Calculated properties

formula & symmetry & case & method & remark & calculated energy band gap [eV] & experiment \\
\hline
V11Fe & Immm & (001) surface, 18.6 Å film & HISS & - & 0.0 & - \\
(11$\bar{2}$0)-oriented hexagonal MgSc$_4$C$_2$S surface & P$\bar{6}$m2 & film thickness 8.4 Å & DFT (PBEsol) & - & 0.0 & - \\
orthorhombic BaLaNO & Pca2$_1$ & - & DFT (r2SCAN) & - & 1.4 & - \\
triclinic Zr$_8$Zn$_3$CdO$_2$ & P1 & - & HSE12s & - & 0.0 & - \\
orthorhombic Au$_6$Sn$_2$BiSb$_3$ & Amm2 & - & DFT (r2SCAN) & - & 0.0 & - \\
(101)-oriented tetragonal Fe$_4$Co$_3$ surface & I4/mmm & film thickness 8.3 Å & DFT (r2SCAN) & - & 0.0 & - \\
monoclinic Mg$_2$YGa$_4$ & C2/c & - & hybrid DFT (HSE06) & - & 0.0 & - \\
(100)-oriented orthorhombic Ta$_2$Al$_3$ surface & Fdd2 & film thickness 6.8 Å & hybrid DFT (HSE06) & - & 0.0 & - \\
orthorhombic GeS & Amm2 & - & hybrid DFT (HSE06) & - & 0.0 & GeS (orthorhombic): band gap = 1.6 eV (indirect) \\
(001)-oriented monoclinic AuCuSeS$_3$ surface & P2$_1$/m & film thickness 15.3 Å & HSE03+SOC & - & 1.1 & - \\
Cd5ZnO6 & C2/m & - & DFT (r2SCAN) & - & 0.2 & Cd5ZnO6 (alloy, Fm-3m): band gap = 1.09 eV (film, ARPES) \\
(001)-oriented orthorhombic ZnVO$_3$ surface & Pnma & film thickness 5.0 Å & hybrid DFT (HSE06) & - & 2.5 & - \\
(001)-oriented orthorhombic CrGe$_2$ surface & Pnma & film thickness 4.1 Å & HSE12 & - & 0.0 & - \\
monoclinic ScBi$_4$SbTe$_9$ & Cm & - & HSE06+D3(BJ) & - & 1.2 & - \\
La3Ta2N6 & I4/mmm & (101) surface, 7.9 Å film & r2SCAN+SOC & doubtful: the gap is so narrow that the bands may be crossed or inverted & 0.0 & - \\
triclinic LiCN$_4$H$_2$O & P$\bar{1}$ & freestanding sheet, thickness 1 layer & HSE12 & - & 5.9 & - \\